DFT results

YBi7Au8O24 [Pm], start: r²SCAN by GW (G₀W₀@r2SCAN) -> theoretical band gap 2.2 eV
OsPtBeSi [P2_1] by HSE06 -> theoretical band gap 0.0 eV
ordered Ba0.5Sr1.5ErNbO6 [Cm] by HSE06 (remark: 4f levels left out) -> theoretical band gap 4.8 eV
NiAs-type MgTe [P6_3/mmc] by HSEsol -> theoretical band gap 1.5 eV [expt.: MgTe (phase not stated): band gap 3.49 eV]
NiCu2Zn [I4/mmm] by r²SCAN -> theoretical band gap 0.0 eV
CaAgTeF [P4/nmm] by an optimally tuned hybrid with spin-orbit coupling -> theoretical band gap 2.4 eV
CoCrB2O6 [C2/c] by r2SCAN+U -> theoretical band gap 2.3 eV
YCo3O6 [Cmcm] by HSE06 -> theoretical band gap 4.1 eV
Li2PtS2 [Immm] by HSE06 -> theoretical band gap 2.1 eV
PTI (C2HN3) [P6_3/mcm] by DD-r2SCANH -> theoretical band gap 5.7 eV
Lu2WO6 [P2/c] by HSE06 -> theoretical band gap 4.7 eV
GaPSe4 [P-42c] by HSE06 -> theoretical band gap 2.3 eV
ilmenite-type ZnSnO3 by HSE06 -> theoretical band gap 3.4 eV [expt.: optical gap 3.7 eV (at an unstated temperature, by optical absorption)]
In6WO12 [R-3] by HSE06 -> theoretical band gap 3.7 eV
BaS3 [P-42_1m] by r²SCAN -> theoretical band gap 1.8 eV [expt.: BaS3 (P-421m): optical gap 2.6 eV (give or take 0.1, at room temperature, from a Tauc plot of transmittance, on a polycrystalline film)]
ScSiTe3 [R-3] by HSE06+D3 -> theoretical band gap 1.1 eV
AuInSiTe4 [I-4] by HSE06 -> theoretical band gap 0.9 eV
Os2GeSi2 [Pbcn] by HSE06 -> theoretical band gap 1.4 eV
Mg3As2 [Fdd2] by r2SCAN+rVV10 -> theoretical band gap 1.4 eV [expt.: Mg3As2 (cubic, Ia-3): band gap 2.6 eV]
NaPTeO5 [P-1] by HSE06 -> theoretical band gap 5.0 eV [expt.: band gap 3.83 eV (powder, 298 K, UV-vis-NIR diffuse reflectance)]
B3N3H2 [P2_1/m] by HSE06 -> theoretical band gap 5.5 eV
LaScO3 [Imma] by HSE06 -> theoretical band gap 5.6 eV [expt.: LaScO3 (Pnma): band gap 6.0 eV (onset of optical conductivity)]
HgWSe2 [P-6m2] by G0W0 with spin-orbit coupling -> theoretical band gap 1.1 eV
ordered Sr0.25Ca0.75SbS2F [P1] by DD-r2SCANH with spin-orbit coupling -> theoretical band gap 1.7 eV